Simulation summary

LuInP2O8 in I-4m2 by DFT-HSE06 → computed E_g 5.5 eV
Ag1 Al1 Se2 in No. 156, on the lattice of AgAlS2 by DFT-r2SCAN → mean distance to the closest neighbouring atom 2.429 Å, average distance from the Se site to the atoms in its nearest-neighbour shell 2.506 Å
2H-AuAlO2 in No. 194 by DFT-PBEsol → formation energy -1.9 eV per atom
L10 ZnPt in No. 123 by TM → atomic volume 14 Å³ per atom; vs observed: volume = 14.40 Å³/atom (diffraction)